Simulation summary

Experimentally, bulk Ge2 S1 Se1 (alloy, Pnma) has a smallest direct gap of 1.38 eV (polarised absorption and photoreflectance). When a two-dimensional (2D) nanosheet of Ge2 S1 Se1 (space group Pmc2<sub>1</sub>, orthorhombic) (N = 3 layers) is calculated with HSE06@PBE, the calculated lowest direct band-gap energy E<sub>dir</sub> is 1.650 eV.
When the (010) surface of Y2Sc3AlN6 (space group C2/m) (9.7 Å film) is calculated with B3LYP, the calculated lowest direct band-gap energy E<sub>dir</sub> is 1.959 eV.
When Cl6 Na3 Sc1(010) surface (space group P2<sub>1</sub>/c, monoclinic) (7.2 Å slab) is calculated with DFT-r2SCAN, the calculated lowest direct band-gap energy E<sub>dir</sub> is 4.110 eV.
When Al2 As1 P1(11-20) surface (space group R3m, rhombohedral) (9.9 Å slab) is calculated with PBE0@PBE, the calculated lowest direct band-gap energy E<sub>dir</sub> is 2.579 eV.
We ran HSEsol on Pb5 Se1 Te4(11-20) surface (space group R-3m, rhombohedral) (4.5 Å slab) and found that its calculated lowest direct band-gap energy E<sub>dir</sub> is 1.633 eV.
We ran DFT-HSE06 on a two-dimensional (2D) nanosheet of I2 N2 Ti1 Zr1 (space group Pmm2, orthorhombic) (N = 2 layers) and found that its calculated lowest direct band-gap energy E<sub>dir</sub> is 1.084 eV.
We ran vdW-DF-cx on Al2 In1 O6 Sc1(001) surface (space group P2<sub>1</sub>/c, monoclinic) (7.7 Å slab) and found that its calculated lowest direct band-gap energy E<sub>dir</sub> is 1.268 eV.
When the (11-20) surface of PbSnSTe (space group R3m) (4.3 Å film) is calculated with WC, the calculated lowest direct band-gap energy E<sub>dir</sub> is 1.409 eV.
We ran HSE06@PBE on C3 Cd2 Mg1 N6(010) surface (space group C2/m, monoclinic) (5.2 Å slab) and found that its calculated lowest direct band-gap energy E<sub>dir</sub> is 3.422 eV.
We ran HSE03 on As1 F6 Rb1(11-20) surface (space group R-3, rhombohedral) (11.7 Å slab) and found that its calculated lowest direct band-gap energy E<sub>dir</sub> is 7.034 eV.
We ran HSE06@PBE on Bi2 S1 Sb2 Se4 Te1 (space group Pm, monoclinic) and found that its calculated lowest direct band-gap energy E<sub>dir</sub> is 0.524 eV.
When bulk O3 Y2 (cubic, Ia-3) is measured, the band gap is 5.6 eV. We ran r2SCAN+rVV10 on O3 Y2(0001) surface (space group R-3c, rhombohedral) (5.1 Å slab) and found that its calculated lowest direct band-gap energy E<sub>dir</sub> is 2.929 eV.
When a two-dimensional (2D) nanosheet of Hf2 Se6 Zr1 (space group C2/m, monoclinic) (1-layer-thick film) is calculated with PBE0@PBE, the calculated lowest direct band-gap energy E<sub>dir</sub> is 2.131 eV.
When ScAlN2 (space group R-3m) is calculated with DFT (LDA), the calculated lowest direct band-gap energy E<sub>dir</sub> is 2.478 eV.
When Al1 As1 In1 P1(11-20) surface (space group R3m, rhombohedral) (4.1 Å slab) is calculated with HSE06@PBE, the calculated lowest direct band-gap energy E<sub>dir</sub> is 2.692 eV.
We ran r2SCAN+rVV10 on a two-dimensional (2D) nanosheet of H2 Mg4 O5 (space group P-3m1, trigonal) (N = 2 layers) and found that its calculated lowest direct band-gap energy E<sub>dir</sub> is 3.294 eV.